DFT results

LuSr2SbO6 (space group Fm-3m, #225), compare: structure by DFT (PBEsol) => V0 (PBEsol) 13.87 Å³/atom, E_form at the PBEsol level -2.718 eV/atom
NiKBr3 (space group P6_3/mmc, #194), compare: mixture by DFT (PBEsol) => V0 (PBEsol) 26.50 Å³/atom, E_form at the PBEsol level -0.892 eV/atom, maximum local magnetic moment (PBEsol) 1.30 μ_B
HfHgO3 (space group R-3c, #167), compare: mixture by DFT (PBEsol) => V0 (PBEsol) 12.93 Å³/atom, E_form at the PBEsol level -2.199 eV/atom
Li2O (space group Fm-3m), compare: elements by DFT (PBEsol) => V0 (PBEsol) 8.00 Å³/atom, E_form at the PBEsol level -1.867 eV/atom [expt.: volume 8.22 Å³/atom (diffraction), formation enthalpy -142.4 kcal/mol (fluorite type, 298 K)]
MgCeF6 (space group Fm-3m, #225), compare: mixture by DFT (PBEsol) => V0 (PBEsol) 17.83 Å³/atom, E_form at the PBEsol level -3.615 eV/atom
Ba2NiTaO6 (space group R-3m), compare: mixture by DFT (PBEsol) => V0 (PBEsol) 13.57 Å³/atom, E_form at the PBEsol level -2.514 eV/atom, maximum local magnetic moment (PBEsol) 1.58 μ_B
KBaNbO4 (space group C2/m), compare: mixture by DFT (PBEsol) => V0 (PBEsol) 18.13 Å³/atom, E_form at the PBEsol level -2.678 eV/atom
SrZrSe3 (space group Pnma), compare: elements by DFT (PBEsol) => V0 (PBEsol) 24.91 Å³/atom, E_form at the PBEsol level -1.633 eV/atom
magnesium cyanamide (MgCN2) (space group R-3m, #166), compare: mixture by DFT (PBEsol) => V0 (PBEsol) 10.86 Å³/atom, E_form at the PBEsol level -0.656 eV/atom [expt.: formation enthalpy -60.3 kcal/mol (298 K)]
Cs3NiCl5 (space group I4/mcm), compare: mixture by DFT (PBEsol) => V0 (PBEsol) 33.21 Å³/atom, E_form at the PBEsol level -1.553 eV/atom
SnCu2Tl2S4 (space group Ibam, #72), compare: mixture by DFT (PBEsol) => V0 (PBEsol) 21.92 Å³/atom, E_form at the PBEsol level -0.314 eV/atom [expt.: volume 22.58 Å³/atom (175 K, diffraction)]
Re3CuLi2O12 (space group P-1, #2), compare: mixture by DFT (PBEsol) => V0 (PBEsol) 33.74 Å³/atom, E_form at the PBEsol level -1.688 eV/atom